Compound, Space group, System, observed, Method, Result
cubic Bi3Pd3O11, Pn-3, -, -, DFT-r2SCAN, formation energy per atom -0.88 eV per atom
cubic RbPaO3, Pm-3m, -, -, r²SCAN+rVV10, formation energy per atom -3.40 eV per atom
monoclinic Cu2C3Se2, P2_1/m, -, -, DFT-r2SCAN, density ρ 4.52 g/cm3; energy relative to the most stable decomposition products 82 meV atom⁻¹; atomization energy per atom 5.13 eV per atom; DOS at EF 0.58 per eV per atom
K2NiF4-type Ca2SiO4, -, -, -, DFT-r2SCAN, stabilisation energy of the self-trapped hole relative to the delocalised hole 0.42 eV; self-trapped hole level depth 1.45 eV
Heusler Rh2MnSi(110), -, -, -, DFT-r2SCAN, electron work function 4.70 eV
tetragonal La2BiInO7, P4_122, -, -, HSEsol, average volume per atom 14.3 A^3/atom
orthorhombic K3Na2In4I9, Immm, -, -, r²SCAN+rVV10, average volume per atom 37.9 A^3/atom
orthorhombic ScHf2IrGeAs, Pmmn, -, -, DFT-r2SCAN, bulk elastic modulus 132 GPa
IrO3, Im-3, -, -, DFT-r2SCAN, average volume per atom 16.4 A^3/atom
tetragonal Rb2MgO2, I-42d, -, -, DFT-HSE06, calculated bandgap 3.19 eV
monoclinic CsCu2PaSe4, P2/m, -, -, DFT-r2SCAN, calculated bandgap 0.89 eV
tetragonal Hf2ZrO6, P4_2/mnm, -, -, DFT-HSE06, calculated bandgap 5.52 eV
tetragonal MnCoAl2, I4/mmm, -, -, DFT-r2SCAN, modulus of elasticity in shear 84 GPa; elastic modulus (E) 210 GPa
Mg4Ag11Be, Amm2, -, -, DFT-r2SCAN, formation energy per atom -0.07 eV per atom
K2Nb4Mo2O17, P-3m1, (0001) surface, -, DFT-r2SCAN, ionization potential (IP) 7.95 eV
BiInSn6Te8, Fm-3m, -, -, DFT-r2SCAN, formation energy per atom -0.27 eV per atom
Na2S2O7, P-1, -, "formation enthalpy = -1925.1 kJ/mol, or -1.8138 eV/atom (298 K)", DFT-r2SCAN, formation energy per atom -1.75 eV per atom
orthorhombic ZnF2, Pnma, -, ZnF2 (P42/mnm): volume = 11.56 Å³/atom (diffraction), DFT-r2SCAN, average volume per atom 12.1 A^3/atom
Sr4YBi2AlO12, P21/c, -, -, r²SCAN+rVV10, formation energy per atom -2.62 eV per atom
orthorhombic TiV5W3Ag, Cmme, -, -, DFT-r2SCAN, formation energy per atom -0.01 eV per atom
Ag8C31N24S, P1, -, -, DFT-HSE06, calculated bandgap 2.40 eV
Na2CdSiSe4, Pc, -, -, DFT-r2SCAN, modulus of elasticity in shear 9 GPa; elastic modulus (E) 24 GPa
Na3Sc2V3O12, Ia-3d, -, -, r²SCAN+U, average volume per atom 12.4 A^3/atom
Ca2Rh3Si, R-3m, -, -, DFT-r2SCAN, formation energy per atom -0.74 eV per atom
trigonal CsHf2As3, P-3m1, -, -, r²SCAN+rVV10, modulus of elasticity in shear 40 GPa; elastic modulus (E) 99 GPa
rhombohedral Pd12Ag6Tl, R-3, -, -, DFT-r2SCAN, density ρ 11.68 g/cm3; energy relative to the most stable decomposition products 7 meV atom⁻¹; atomization energy per atom 3.70 eV per atom; DOS at EF 0.61 per eV per atom
Sc4InN5, R-3m, -, -, "the study of doping limits (r²SCAN+rVV10, against HSE06's band edges)", p-type Fermi-level pinning energy above the valence-band maximum 0.08 eV; n-type doping limit below the conduction band minimum -0.45 eV
orthorhombic PdSeS, P2_12_12_1, -, -, r²SCAN+rVV10, bulk elastic modulus 49 GPa
SrGeP2, P41212, -, -, r²SCANh, calculated smallest valence-to-conduction band separation at the same k-point 1.76 eV; calculated band gap including spin-orbit coupling 1.71 eV; density ρ 3.84 g/cm3; energy relative to the most stable decomposition products 32 meV atom⁻¹
cubic PtAu7(111), Fm-3m, -, -, RPBE, H adsorption energy (RPBE) -0.22 eV; *CO adsorption energy ΔE from RPBE -1.36 eV; relative adsorption energy Ead(H) − Ead(CO) at the RPBE level 1.14 eV
cubic MgNiCuSn, F-43m, -, -, DFT-HSE06, density ρ 7.30 g/cm3; energy relative to the most stable decomposition products 35 meV atom⁻¹
monoclinic In3AlSb2As2, C2, -, -, DFT-HSE06, calculated bandgap 0.82 eV